DFT results

At the r²SCAN level, cementite (Fe$_3$C) in Pnma shows a V/N of 9.6 Å3/atom. Measurements on it find a volume of 9.69 Å³/atom (260 K, diffraction).
At the GGA-PBEsol level, Nb$_2$Se in C2/m shows a V/N of 18.2 Å3/atom. Measurements on it find a volume of 18.51 Å³/atom (diffraction).
According to r2SCAN+rVV10, ZnZrN2 in Pna21 has a V/N of 13.4 Å3/atom.
According to r²SCAN, LaCo$_2$As$_2$ in I4/mmm has a V/N of 17.2 Å3/atom. When it is measured, the volume is 17.21 Å³/atom (298 K, diffraction).
According to r2SCAN+rVV10, RbCu$_2$I$_3$ in Cmcm has a V/N of 33.4 Å3/atom.
According to r2SCAN+U+rVV10, MoO(PO$_4$) in P4/n has a V/N of 11.4 Å3/atom. Measurements on MoO(PO4) (Cc) find a volume of 12.23 Å³/atom (300 K, diffraction).
According to GGA-PBEsol, V2GaN in P63/mmc has a V/N of 11.4 Å3/atom.
At the r²SCAN level, LiPr$_2$Zn$_{16}$ in R3m shows a V/N of 16.1 Å3/atom.
According to r²SCAN, FeRh6In3 in P21/m has a V/N of 15.4 Å3/atom.
At the GGA-PBEsol level, La$_4$As$_3$ in I-43d shows a V/N of 26.8 Å3/atom.
According to r2SCAN+rVV10, NaNb$_2$TeSe$_3$ in P3m1 has a V/N of 23.1 Å3/atom.
At the r2SCAN+rVV10 level, Sb$_2$POF$_{13}$ in P2$_1$/c shows a V/N of 14.6 Å3/atom.
At the r2SCAN+rVV10 level, CoGa$_{15}$Si$_8$Te$_8$ in C2 shows a V/N of 25.1 Å3/atom.
According to r²SCAN, ScZr$_3$TaC$_5$ in R3m has a V/N of 12.6 Å3/atom.
At the r²SCAN level, Ca$_2$Pt$_6$B in Fm-3m shows a V/N of 15.9 Å3/atom.
According to r²SCAN, Ba$_2$Pd$_7$ZnP$_3$ in I-4m2 has a V/N of 18.6 Å3/atom.
At the r²SCAN level, BiMoO4 in P21/c shows a V/N of 13.8 Å3/atom.
According to r²SCAN, Nb15C8As in Cm has a V/N of 14.2 Å3/atom.
At the r²SCAN level, Rb24Pb7GeF48 in P1 shows a V/N of 20.2 Å3/atom.
At the r2SCAN+rVV10 level, Hg$_7$Cd$_{24}$PdTe$_{32}$ in Cmm2 shows a V/N of 34.4 Å3/atom.
At the r²SCAN level, Ca$_2$PtN$_2$ in Immm shows a V/N of 15.0 Å3/atom.
According to r2SCAN+U, Li16Mn7MoTe8O48 in R3 has a V/N of 9.5 Å3/atom.
At the r2SCAN+U level, GdCuW$_2$O$_8$ in P-1 shows a V/N of 12.6 Å3/atom. As measured, it has a volume of 12.63 Å³/atom (diffraction).
At the r²SCAN level, MgCrO4 in Cmcm shows a V/N of 12.0 Å3/atom. Experiment gives it a volume of 11.78 Å³/atom (diffraction).
At the r²SCAN level, Ir7In in Fm-3m shows a V/N of 14.7 Å3/atom.
According to r²SCAN, Hf$_2$Zr$_8$MnBi$_5$ in I422 has a V/N of 22.8 Å3/atom.
According to r2SCAN+rVV10, Cu$_{16}$Hg$_8$AuSi$_7$Te$_{24}$S$_8$ in P1 has a V/N of 25.3 Å3/atom.
At the HSE level, Mg14CdZnO16 in P4/mmm shows a V/N of 9.6 Å3/atom.
At the r2SCAN+rVV10 level, KSn$_3$As$_3$ in Pnma shows a V/N of 29.0 Å3/atom.
At the r²SCAN level, Y$_3$O in R-3c shows a V/N of 23.3 Å3/atom.
At the r²SCAN level, Ho4Ni4Ga16H in Cm (no spin) shows a V/N of 16.1 Å3/atom.
According to r²SCAN, Sm$_2$Mo$_2$C$_3$ in P2$_1$/c has a V/N of 15.4 Å3/atom.